| crystal | symmetry | system | method | result | experiment |
|---|---|---|---|---|---|
| triclinic CuWO4 | P-1 | - | B3LYP | elastic stiffness coefficient c33 168 GPa; elastic stiffness coefficient c44 72.9 GPa; elastic stiffness coefficient c66 65.9 GPa | - |
| Tl-2212 (Cu2CaBa2Tl2O8) | - | - | RPBE | μ_spin(Cu) 0.00 μ_B | - |
| SbSeI | Pnma, No. 62 | - | r2SCAN+rVV10 | theoretical energy band gap 1.62 eV | band gap 1.71 eV |
| cubic perovskite MnKF3 | Pm-3m, No. 221 | - | HSE06 | K_0 66 GPa | bulk modulus 63.22 GPa (perovskite, single crystal, 298 K, isothermal, ultrasonic pulse) |
| scheelite-type MoSrO4 | - | - | r2SCAN0 | E_f -2.72 eV per atom | formation enthalpy -370.3 kcal/mol (298 K) |
| kagome FeGe | - | - | optB86b-vdW | μ_spin(Fe) 1.47 μ_B | ordered moment 1.7 μB (hexagonal, for Fe, neutron diffraction) |
| CuSiO3·H2O | R-3 | - | r2SCAN+U | unit-cell parameter a 14.592 Å; unit cell dimension c 7.744 Å | a = 14.61, c = 7.8 Å (dioptase (phenacite type)) |
| 1T-PtS2 | P-3m1, No. 164 | on the r2SCAN+rVV10 structure | TASK | theoretical energy band gap 1.04 eV | band gap 0.95 eV (layer-type structure) |
| Fe2CoGa | F-43m | - | LDA | E_f -0.10 eV per atom | - |
| AgBiP2Se6 | R-3 | on the r2SCAN+rVV10 structure | G0W0@r2SCAN, plus r2SCAN's shift by spin-orbit coupling | theoretical E_g^dir 1.86 eV | smallest direct gap 1.67 eV (20 K, micro-thermoreflectance) |
| BiTeI | P3m1, No. 156 | on the r2SCAN+rVV10 structure | r2SCAN+rVV10 with independent particles and r2SCAN+rVV10's gap, where absorption reaches 1 per μm | theoretical optical band gap 1.56 eV | optical gap 0.39 eV (295 K, absorption) |
| orthorhombic MnTbO3 | - | - | PBEsol+U, on the crystal relaxed again in that, with a U of 3.9 eV on Mn | highest zone-centre mode frequency (LO/TO splitting included) 671 cm-1 | - |
| hcp Ru | P63/mmc | - | rVV10 | G_iso 186 GPa; effective isotropic Young modulus Y 461 GPa; polycrystalline Poisson's ratio ν 0.241; elastic stiffness coefficient c11 539 GPa; elastic stiffness coefficient c12 173 GPa; elastic stiffness coefficient c13 160 GPa | shear modulus 173 GPa (hcp), Young's modulus 413.7 GPa (annealed), Poisson's ratio 0.251 (hcp), C11 562.6 GPa (hcp, single crystal, 298 K, adiabatic), C12 187.8 GPa (hcp, single crystal, 298 K), C13 167.4 GPa (hexagonal, single crystal, 293 K, ultrasonic) |
| β-AgI | P63mc | - | r2SCAN+D3 | G_iso 4.31 GPa; effective isotropic Young modulus Y 12.4 GPa; polycrystalline Poisson's ratio ν 0.434; elastic stiffness coefficient c11 36.9 GPa; elastic stiffness coefficient c12 29.2 GPa; elastic stiffness coefficient c13 27.0 GPa | shear modulus 4.4 GPa (β), Young's modulus 12 GPa (β), Poisson's ratio 0.4 (β), C11 29.3 GPa (295 K), C12 21.3 GPa (β, single crystal, 298 K, constant electric field), C13 19.6 GPa (wurtzite, 298 K) |
| filled skutterudite Os4LaSb12 | - | - | rev-vdW-DF2 | total magnetic moment per atom 0.00 μ_B/atom | - |
| AgIO3 | Pca2_1, No. 29 | - | vdW-DF-cx | theoretical energy band gap 2.19 eV | band gap 3.4 eV (approximate value) |